Compound  Symmetry  Case  Theory  Average volume per atom [Å3/atom]  measured
Sn3Ge2C9  R3m, #160  P = 1.5 GPa  vdW-DF2  13  -
wurtzite BN  -  ε_biax = +2% in the (10-10) plane  DFT-PBEsol  6  unstrained BN (F-43m): volume = 5.91 Å³/atom (diffraction)
Al2PSb  R3m, #160  P = 0.5 GPa  PBE+D3  25  -
Ge2SbScTe5  P3m1, #156  ε_biax = +2.4% in the (0001) plane  rVV10  31  -